First-principles data

Q: What does DFT-PBEsol give for monoclinic Mn5O8 in No. 12 (-2.4% [010] uniaxial strain) (remark: doubtful: this method may have relaxed the cell to another structure than the given one)?
A: The a is 9.640 Å, the lattice constant b is 5.522 Å, the lattice constant c is 4.887 Å, the ρ is 5.210 g/cc, the nearest-neighbor distance averaged over all atoms is 1.881 Å and the minimum distance from O to its nearest neighbors is 1.849 Å.
In experiments on Mn5O8 (C2/m), a = 10.325 Å (9 K, neutron powder diffraction, on the paper's own axes). In experiments on unstrained Mn5O8 (monoclinic, C2/m), the density is 4.85 g/cm³ (293 K).

Task: estimate the DFT (LDA) result for an atomically thin sheet of MoWTe4 (in-plane strain: +1.5%, biaxial).
Answer: nearest-neighbor distance averaged over all atoms 2.705 Å, distance between the outermost atomic planes 3.566 Å, minimum distance from W to its nearest neighbors 2.707 Å and longest W–X distance (X = first-shell neighbor) 2.710 Å

Q: What does PET-OMat-S (machine-learned potential) give for monoclinic TiVO4 in No. 8?
A: The mean atomic volume is 12.2 Å^3/atom.

Task: estimate the DFT-PBE result for orthorhombic Tm2RuCo2Si5 in No. 72.
Answer: ΔHf -0.78 eV atom⁻¹

Task: estimate the MS2 result for PbSb2O6-type SrSb2O6.
Answer: mean atomic volume 14.6 Å^3/atom
Measurements on SrSb2O6 (P-31m) find a volume of 14.35 Å³/atom (294 K, diffraction).

Q: What does AM05 give for PbSnO3 in Pm-3m (on the lattice of PbTiO3)?
A: The calculated band gap Eg is 2.96 eV.
Measurements on unstrained PbSnO3 (Fd-3m) find a band gap of 2.8 eV (powder, UV-vis diffuse reflectance).

Q: What does DFT (r2SCAN) give for L12 TiPd3 (remark: doubtful)?
A: The electronic density of states near the Fermi level (within about 0.2 eV) is 0.315 states/eV per atom.

Task: estimate the DFT-PBE result for monoclinic CoPd3Si4 in No. 6.
Answer: D(EF) 0.267 states/eV per atom

Task: estimate the DFT-PBEsol result for tetragonal B2NAs in No. 115 (ε_biax = -0.5% in the (110) plane).
Answer: mean atomic volume 9.4 Å^3/atom

Q: What does PBE+U give for orthorhombic Sr3CoTaO7 in No. 41?
A: The calculated k-mesh bandgap (can be wider than the actual bandgap, values under 0.1 eV given as 0) is 1.02 eV.

Task: estimate the PET-MAD-S 1.6 (machine-learned potential) result for CsCl-type RuAl.
Answer: longitudinal wave speed cL in a polycrystal 6.546 km/s, polycrystalline transverse sound velocity 3.666 km/s and elastic Debye temperature θD 513.5 K

Task: estimate the MACE-MPA-0 (machine-learned potential) result for TlScZr2O6 in Amm2.
Answer: mean atomic volume 21.0 Å^3/atom

Task: estimate the DFT (r2SCAN) result for monoclinic WO2 in No. 14.
Answer: electronic density of states near the Fermi level (within about 0.4 eV) 0.183 states/eV per atom

Q: What does DFT-PBEsol give for AgCuAl3 in P2/m (+1% uniaxial strain along [100], other dimensions held)?
A: The nearest-neighbor distance averaged over all atoms is 2.544 Å, the minimum distance from Al to its nearest neighbors is 2.511 Å and the longest Al–X distance (X = first-shell neighbor) is 3.020 Å.

Q: What does r2SCAN+rVV10 give for trigonal MgGe2TiO5 in No. 156 (pressurized to 0.5 GPa)?
A: The calculated band gap Eg is 0.51 eV.

Q: What does DFT-PBE give for tetragonal NaGdO2 in No. 141 (ε_biax = +1% in the (001) plane)?
A: The out-of-plane strain ε⊥ for the (001) orientation is -1.273 %.

Task: estimate the DFT-PBE result for monoclinic MgMnSeTe in No. 6 (uniaxially strained by +2% along [001], zero transverse strain).
Answer: largest local spin magnetic moment μ_spin 4.637 μB

Task: estimate the PET-MAD-S 1.6 (machine-learned potential) result for Al2PAs in P3m1 (-1% uniaxial strain along [0001]).
Answer: mean atomic volume 21.6 Å^3/atom

Task: estimate the DFT-PBE result for Nb2AlC MAX phase in No. 194 (pressurized to 12 GPa).
Answer: electronic density of states near the Fermi level (within about 0.2 eV) 0.368 states/eV per atom

Task: estimate the SevenNet-l3i5+D3(BJ) (machine-learned potential) result for monoclinic GaAl2B3N6 in No. 8.
Answer: bulk modulus 162 GPa

Q: What does DFT (r2SCAN) give for orthorhombic SrPdGa3 in No. 63?
A: The longest Pd–X distance (X = first-shell neighbor) is 2.562 Å.

Task: estimate the DFT-PBEsol result for Fe2AlO4 spinel in No. 227 (ε_biax = -1.5% in the (111) plane).
Answer: mean atomic volume 9.9 Å^3/atom

Q: What does DFT (LDA) give for rhombohedral Al4P3As in No. 160 (-3% [1-100] uniaxial strain)?
A: The calculated band gap Eg is 0.87 eV.

Q: What does PET-OMat-S (machine-learned potential) give for tetragonal Fe6PtPd in No. 123?
A: The G_Hill is 35.61 GPa, the Young's modulus (Voigt–Reuss–Hill average) is 97.53 GPa, the c11 is 144.5 GPa, the c12 is 112.8 GPa, the c13 is 117.0 GPa and the c33 is 137.2 GPa.